monoclinic SrCaO<sub>4</sub> [P2/c] was studied in HSEsol (remark: without LO-TO splitting), where its highest optical phonon frequency at Γ equals 978 cm-1.
Within GGA-PBEsol, monoclinic Sn<sub>5</sub>GeSi<sub>4</sub>C<sub>2</sub> [Cm] (+1% (001) biaxial strain) is found to have an energy difference ΔE with respect to the unstrained lattice of 2.361 meV/atom and a mean in-plane normal stress in the tension-positive convention of 1.734 GPa.
tetragonal Pt<sub>4</sub>Pd<sub>6</sub>LiAu [I4/mmm] was studied in GGA-PBEsol, where its wavenumber of the lowest-lying optical phonon at the Brillouin zone centre (negative if imaginary) equals 58.16 cm-1.
rhombohedral Lu<sub>2</sub>BiSbO<sub>6</sub> [R3] was studied in GGA-PBEsol, where its longitudinal wave speed c<sub>L</sub> in a polycrystal equals 3.050 km s⁻¹, its v<sub>t</sub> (polycrystal) equals 1.884 km s⁻¹ and its θ<sub>D</sub> from the mean sound velocity equals 249.1 K.
TiReSeTe3 [P3m1] (on the lattice of TiZrSeTe3) was studied in rVV10, where its N(E) within ~0.2 eV of E<sub>F</sub> equals 0.730 states/eV per atom.
cubic CaTiF<sub>6</sub> [Fm-3m] (under uniaxial strain of +2% in the [110] direction, other dimensions fixed) was studied in GGA-PBEsol (remark: without LO-TO splitting), where its highest optical phonon frequency at Γ equals 628 cm-1.
Within GGA-PBEsol, orthorhombic ZrTiTa<sub>2</sub>Mo<sub>6</sub> [Amm2] is found to have an average volume per atom of 16 Å^3/atom.
tetragonal Sc<sub>3</sub>MnIn<sub>2</sub> [P4/mmm] was studied in HISS, where its N(E) within ~0.2 eV of E<sub>F</sub> equals 0.450 states/eV per atom, its spin polarisation in the vicinity of the Fermi level equals -25.26 % and its maximum local spin moment equals 4.560 μ_B.
Ti2NbV2Fe [C2/m] (-3% biaxial strain in the (100) plane) was studied in HSE, where its energy difference ΔE with respect to the unstrained lattice equals 26.13 meV/atom and its mean in-plane normal stress in the tension-positive convention equals -9.703 GPa.
Within WC, tetragonal MoP [I4<sub>1</sub>md] is found to have a N(E) within ~0.2 eV of E<sub>F</sub> of 0.611 states/eV per atom and a mean Fermi velocity ⟨v<sub>F</sub>⟩ of 3.949 10⁵ m/s.
hexagonal Li<sub>5</sub>Pd [P-62m] was studied in PET-MAD-S 1.6 (machine-learned potential), where its bulk modulus B equals 29 GPa.
orthorhombic Cu<sub>5</sub>Ag<sub>3</sub> [Amm2] was studied in r²SCAN (remark: without LO-TO splitting), where its highest optical phonon frequency at Γ equals 221 cm-1.
monoclinic Sb<sub>2</sub>PS<sub>2</sub> [C2/m] was studied in HSE06+D3(BJ), where its computed bandgap equals 0.4 eV.
Within GGA-PBEsol, hexagonal HfTa<sub>2</sub>Nb<sub>3</sub>N<sub>6</sub> [P-6m2] is found to have an enthalpy of formation of -1.4 eV/atom.
Within PET-OMat-S (machine-learned potential), rhombohedral Li<sub>2</sub>MgCdN<sub>2</sub> [R3m] (remark: without LO-TO splitting) is found to have a highest optical phonon frequency at Γ of 520 cm-1.
orthorhombic Mg<sub>2</sub>Ru<sub>3</sub>In [Cmmm] was studied in GGA-PBEsol, where its wavenumber of the lowest-lying optical phonon at the Brillouin zone centre (negative if imaginary) equals -104.7 cm-1.
Experiment gives unstrained BAs (F-43m) a volume of 13.63 Å³/atom (diffraction). cubic BAs (+3% strain applied along the [001] axis) was studied in DFT-LDA, where its average volume per atom equals 14 Å^3/atom.
Within GGA-PBEsol, Na2Rh [Fm-3m] is found to have an average volume per atom of 25 Å^3/atom.
Within r²SCAN, tetragonal Ti<sub>2</sub>AgIn [P4/mmm] is found to have a magnetization M of 0.6 Bohr magnetons per atom.
Within r²SCAN, orthorhombic Pd<sub>9</sub>AlIn<sub>2</sub> [Immm] is found to have a length of lattice vector a of 4.130 Å, a b-axis length of 7.300 Å, a lattice constant c of 12.36 Å, a crystallographic density D<sub>x</sub> of 10.83 g/cm3, a ⟨d<sub>NN</sub>⟩ of 2.694 Å and a shortest center-to-vertex distance in the In coordination polyhedron of 2.799 Å.
Within GGA-PBEsol, rhombohedral BaYB<sub>2</sub>O<sub>6</sub> [R-3] (remark: doubtful: the average over energy may be far from the value at the Fermi level itself, and can even change the other way) is found to have a N(E) within ~0.2 eV of E<sub>F</sub> of 0.851 states/eV per atom.
triclinic ZrTi<sub>3</sub>S<sub>8</sub> [P1] was studied in GFN1-xTB (tight binding), where its bulk modulus B equals 53 GPa.
tetragonal ZrMoN [P4/nmm] (+0.5% strain applied along the [110] axis) was studied in DFT-LDA, where its N(E) within ~0.2 eV of E<sub>F</sub> equals 0.431 states/eV per atom.
As measured, CoB (Pnma) has a volume of 7.86 Å³/atom (diffraction). orthorhombic CoB [Pnma] was studied in HSE, where its average volume per atom equals 7 Å^3/atom.